DFT results

r²SCAN gives CsAgCuTaTe₄ (space group No. 40) a computed band gap of 1.53 eV. r²SCANh gives carbon (space group No. 206) a computed least direct gap of 3.40 eV and a density of 3.61 g/cm³. In the lab, C (diamond, Fd-3m) shows a smallest direct gap of 7.3 eV (298 K). In the lab, C (pyrolytic carbon) shows a density of 2.2 g/cm³ (293 K). DD-r²SCANH with spin-orbit coupling predicts that GaSiCN (space group No. 156) has a computed band gap of 4.54 eV. r²SCAN gives iridium platinum phosphide (Ir₂Pt₃P₁₀) (space group No. 14) a density of 9.17 g/cm³, an energy above competing phases of 13 meV/atom and a cohesive energy of 5.14 eV/atom. r²SCAN predicts that intermetallic LaAg₈Sn₄ (space group No. 140) has a shear modulus of 25 GPa and a Young's modulus of 67 GPa. r²SCAN predicts that Sr2SiO4 (space group C2/c) has a density of 4.32 g/cm³, an energy above competing phases of 56 meV/atom and a cohesive energy of 6.03 eV/atom. As measured, Sr2SiO4 (phase not stated) has a density of 4.5 g/cm³. DD-r²SCANH predicts that lithium magnesium aluminum phosphide (LiMgAlP₂) (space group No. 82) has a computed band gap of 2.57 eV. r²SCAN predicts that HfSbTe (space group No. 129) has a volume of 25.1 Å³/atom. r²SCAN predicts that BONH₂ (space group No. 14) has a shear modulus of 13 GPa and a Young's modulus of 31 GPa. r²SCAN+U predicts that magnesium thorium vanadium oxide (MgThV₂O₈) (space group No. 4) has a shear modulus of 36 GPa and a Young's modulus of 87 GPa. r²SCAN+rVV10 gives cadmium zinc beryllium telluride (Cd₂ZnBe₇Te₁₀) (space group No. 115) (temperature: 300) a lattice thermal conductivity along c at 300 K by the Boltzmann equation in r2SCAN of 2.87 W/(m K). Boltzmann equation in PET-MAD, on a structure that the potential relaxed and DFT didn't predicts that Cs₂SnSiTe₄ (space group No. 14) (temperature: 300) has a mean lattice thermal conductivity at 300 K by the Boltzmann equation in a learned potential of 0.16 W/(m K), a lattice thermal conductivity in its best direction at 300 K by the Boltzmann equation in a learned potential of 0.16 W/(m K), a lattice thermal conductivity in its worst direction at 300 K by the Boltzmann equation in a learned potential of 0.16 W/(m K), a ratio of the best direction's lattice thermal conductivity to the worst's at 300 K by the Boltzmann equation in a learned potential of 1.04, a mean lattice thermal conductivity with one isotope of each element at 300 K by the Boltzmann equation in a learned potential of 0.16 W/(m K) and a mean width of the phonons, as a share of their frequency, at 300 K by the Boltzmann equation in a learned potential of 7.54 %. r²SCAN+U gives strontium nickel oxide (Sr₆Ni₅O₁₅) (space group No. 155) a shear modulus of 56 GPa and a Young's modulus of 146 GPa. r²SCAN predicts that Co3Mn10N13 (space group C2/m) has a net moment of 0.00 μB/atom. r²SCAN+rVV10 gives BaPtP₂O₇ (space group No. 52) an energy of formation of -2.31 eV/atom. HSE06, with r²SCAN's spin-orbit correction predicts that CrVO4-type indium phosphate (wavelength: 193, thickness: 2000, diameter: 80, bias: 5, gap: HSE06, bands: semilocal) has a computed band gap in the photodiode of 4.47 eV. r²SCAN+U gives silver copper oxide (Ag₃CuO₆) (space group No. 1) an energy of formation of -0.21 eV/atom. Meep, on r²SCAN+rVV10 with the gap of HSE06 gives Sb4TeSe5 (space group P21/m) a wire-grid extinction ratio at 365 nm of 40.9 dB and a wire-grid transmittance at 365 nm of 64 %. r²SCAN+rVV10 gives Cs2Cu2TiSe4 (space group P42/mcm) a volume of 26.9 Å³/atom. In experiments on it, the volume is 27.08 Å³/atom (153 K, diffraction). the Bethe-Salpeter equation (on r²SCAN's bands, from G0W0's gap) predicts that sodium magnesium niobium oxide (Na₂MgNb₄O₈) (space group No. 10) has a computed photon energy of the first bright exciton (counted from G0W0's gap) of 2.24 eV. GGA-PBEsol gives a (0001)-oriented surface of scandium tungsten carbide (ScW₂C₃) (space group No. 194) a surface energy of 3.59 J/m2. HSE gives palladium tin oxide (Pd₃SnO₈) (space group No. 3) a computed least direct gap of 1.74 eV. r²SCAN+rVV10 predicts that sodium metavanadate (space group No. 161) has a bulk modulus of 106 GPa. r²SCAN gives cubic perovskite rubidium tantalate a net moment of 0.00 μB/atom. r²SCAN, of the electrons alone, at long wavelengths predicts that Cs₂HfWB₂O₉ (space group No. 20) has a birefringence of 0.021 and a refractive index of 1.641. r²SCAN gives titanium tungsten phosphide (TiWP₂) (space group No. 187) a density of 8.24 g/cm³, an energy above competing phases of 14 meV/atom, a cohesive energy of 5.72 eV/atom and a states at Fermi level of 0.15 per eV per atom. r²SCAN+rVV10 predicts that intermetallic BaAg₂ (space group No. 191) has a density of 6.75 g/cm³, an energy above competing phases of -29 meV/atom, a cohesive energy of 3.10 eV/atom and a states at Fermi level of 0.33 per eV per atom. Eliashberg theory (on r²SCAN's linear response, with PBEsol's spin-orbit correction) gives intermetallic ScHf₂Ta₄Nb₈ (space group No. 87) (spin-orbit: if heavy) a superconducting temperature by isotropic Eliashberg theory of 14.1 K, a superconducting temperature by anisotropic Eliashberg theory in r2SCAN, with any correction for spin-orbit coupling of 14.4 K, an electron-phonon coupling λ of 1.38, a logarithmic mean energy of the phonons that couple in r2SCAN, with any correction for spin-orbit coupling of 12.1 meV, a Sommerfeld coefficient γ in r2SCAN, with any correction for spin-orbit coupling of 112.42 mJ/(mol K²) and a London penetration depth without defects in r2SCAN, with any correction for spin-orbit coupling of 88 nm. r²SCAN+rVV10 gives cesium zinc tin telluride (Cs₂ZnSnTe₄) (space group No. 121) a shear modulus of 11 GPa and a Young's modulus of 29 GPa. r²SCAN predicts that V₂GeSi₃ (space group No. 99) has an energy of formation of -0.29 eV/atom. r²SCAN gives the intermetallic Mn₃Co₂Ni(101̄2) surface (space group No. 164) a work function of 4.35 eV. r²SCAN gives a (112̄)-oriented surface of calcium molybdenum rhenium oxide (Ca₂MoRe₂O₁₂) (space group No. 15) a surface energy of 0.35 J/m2.